According to DFT-PBE, GaAlN2 in P4/mmm, no. 123 (uniaxially strained by -3% along [001], zero transverse strain) has an average distance from each atom to its closest neighbor of 2.027 Å, a distance from gallium to the closest atom in its first coordination shell of 2.027 Å and a distance from Ga to its farthest first-shell neighbor of 2.088 Å.

At the revPBE level, LaAgO3 in R-3c, no. 167 (R-3c symmetry prior to optimization) shows an E_f of -1.58 eV per atom.

At the PET-OMat-S+D3(BJ) (machine-learned potential) level, In2SeS in R3m, no. 160 (+0.75% uniaxial strain parallel to [0001]) (remark: without LO-TO splitting) shows a highest-frequency Γ mode without LO–TO splitting of 261 1/cm.

According to SevenNet-0 (machine-learned potential), TiSe2O6 in P21/c, no. 14 (+1.5% biaxial strain parallel to (100)) has a min. optical phonon freq. at Γ (imag. as negative) of 28.22 1/cm.

According to PET-OMAD-S (machine-learned potential), Zn5Se4Te in Imm2 has an incompressibility of 59 GPa.

At the PET-OMat-S (machine-learned potential) level, SnSiGe2 in P3m1, no. 156 (-1.5% biaxial strain parallel to (0001)) shows a strain-induced change in total energy of 4.572 meV per atom and a mean in-plane stress σ∥ (positive = tensile) of -1.932 GPa.

According to DFT (LDA), AlN in Pa-3, no. 205 has a cell volume per atom of 9.8 Å³ per atom. Experiment gives AlN (P63mc) a volume of 10.43 Å³/atom (diffraction).

According to WC, Au (+4.5% biaxial strain parallel to (001)) has an average DOS within approximately ±0.2 eV of the Fermi level of 0.296 states/eV per atom and a mean magnitude of the group velocity on the Fermi surface of 13.32 10⁵ m/s.